DFT results

Task: estimate the PBE0 result for sulvanite-type copper tantalum selenide (P$\bar{4}$3m, no. 215) (+0.8% uniaxial deformation along [111]).
Answer: calculated bandgap energy 3.3 eV
When unstrained Cu3TaSe4 (P-43m) is measured, the band gap is 2.43 eV (powder, optical absorption).

Q: What does PBE+U give for O$_{4}$TiV (Cmmm, no. 65) (biaxially strained by -2.4% in the (100) plane, cell otherwise fixed)?
A: The net spin moment is 0.2 μB/atom.

Q: What does PET-OMAD-S (machine-learned potential) give for Al2B3N4P (Cm)?
A: The mean atomic volume is 9 Å³/atom.

Task: estimate the MACE-MPA-0+D3(BJ) (machine-learned potential) result for AgCu$_{3}$O$_{2}$ (R$\bar{3}$m, no. 166).
Answer: mean atomic volume 14 Å³/atom

Q: What does DFT-PBEsol give for antifluorite K2PtCl6 (Fm-3m)?
A: The mean atomic volume is 25 Å³/atom.
As measured, K2PtCl6 (Fm-3m) has a volume of 25.77 Å³/atom (295 K, diffraction).

Q: What does DFT-PBE give for willemite-II Si3N4 (I-43d) (-1.5% uniaxial strain along [001])?
A: The calculated lowest direct bandgap is 4.210 eV.
When unstrained Si3N4 (γ, spinel, Fd-3m) is measured, the band gap is 5.05 eV (direct).

Task: estimate the DFT-PBEsol result for LiAlH4 (P-43m) (+0.75% biaxial strain in the (110) plane).
Answer: min. optical phonon freq. at Γ (imag. as negative) 236.5 cm^-1 and mean clamped-ion dielectric constant 3.376

Q: What does DFT (LDA) give for rutile tin dioxide (P4$_{2}$/mnm, no. 136) (+1% (001) biaxial strain)?
A: The electron effective mass m* is 0.16 m0.
In experiments on unstrained SnO2 (P42/mnm), the electron mass is 0.3 m_e (density-of-states).

Task: estimate the PET-OMAD-S (machine-learned potential) result for AlGa$_{2}$Sb$_{3}$ (P3m1, no. 156) (-0.8% (0001) biaxial strain).
Answer: energy relative to the unstrained structure 1.239 meV atom⁻¹ and average in-plane stress (tensile positive) -0.881 GPa

Q: What does optB88-vdW give for HfSSe (P3m1, no. 156) (+1.5% uniaxial deformation along [0001])?
A: The mean atomic volume is 24 Å³/atom.

Task: estimate the PBE+D3(BJ) result for Al$_{2}$BN$_{4}$Sc (Cm, no. 8).
Answer: calculated lowest direct bandgap 2.058 eV

Task: estimate the GW (G₀W₀@PBE) result for B$_{2}$BaO$_{6}$Zr (R$\bar{3}$, no. 148).
Answer: calculated lowest direct bandgap 6.652 eV

Task: estimate the HSE06@PBE result for beta-GaS (P63/mmc) (+1.5% uniaxial strain along [1-100], other dimensions held).
Answer: calculated bandgap energy 2.2 eV
In experiments on unstrained GaS (beta polytype, hexagonal, P63/mmc), the band gap is 2.59 eV (77 K).

Task: estimate the DFT-PBEsol result for Ga4P3As (Amm2).
Answer: mean atomic volume 21 Å³/atom

Task: estimate the DFT-PBE result for LiNaNb$_{2}$O$_{6}$ (R3, no. 146).
Answer: lattice constant a 5.323 angstrom, unit-cell edge length c 15.10 angstrom, ρ$_{calc}$ 4.190 g/cc, average distance from each atom to its closest neighbor 1.972 angstrom, shortest center-to-vertex distance in the Li coordination polyhedron 2.218 angstrom and maximum distance from Li to its first-shell neighbors 2.351 angstrom

Q: What does DFT-PBE give for Al$_{4}$F$_{3}$N$_{3}$ (C2, no. 5) (biaxially strained by +2% in the (001) plane, cell otherwise fixed)?
A: The average distance from each atom to its closest neighbor is 1.895 angstrom, the shortest center-to-vertex distance in the Al coordination polyhedron is 1.869 angstrom and the maximum distance from Al to its first-shell neighbors is 2.246 angstrom.

Task: estimate the HSE06@PBE result for Au$_{3}$KS$_{2}$ (C2/m, no. 12).
Answer: calculated lowest direct bandgap 2.139 eV

Task: estimate the PET-OMat-S (machine-learned potential) result for AlGa$_{2}$InSb$_{4}$ (P1, no. 1).
Answer: mean atomic volume 32 Å³/atom

Task: estimate the GFN1-xTB (tight binding) result for CNV$_{2}$ (R$\bar{3}$m, no. 166).
Answer: mean atomic volume 9 Å³/atom

Task: estimate the DFT-PBEsol result for sinoite (disilicon dinitride oxide).
Answer: electron effective mass m* 0.46 m0

Q: What does optB88-vdW give for a sheet of GeSb2SeTe3 (+1% biaxial strain in its plane) (remark: doubtful)?
A: The ionisation energy is 4.9 eV.

Q: What does PET-OMat-S (machine-learned potential) give for Bi$_{2}$CaMg$_{2}$ (P$\bar{3}$m1, no. 164) ([1$\bar{1}$00] axis strained by +1%, remaining dimensions unchanged)?
A: The min. optical phonon freq. at Γ (imag. as negative) is 51.58 cm^-1.

Task: estimate the DFT-r2SCAN result for Cs$_{4}$PdPt (R$\bar{3}$m, no. 166) (remark: without LO-TO splitting).
Answer: top zone-centre optical mode 60 cm^-1

Q: What does HSE06+D3(BJ)-ATM give for BrHf$_{2}$PSi$_{2}$ (P4mm, no. 99)?
A: The calculated bandgap energy is 0.0 eV.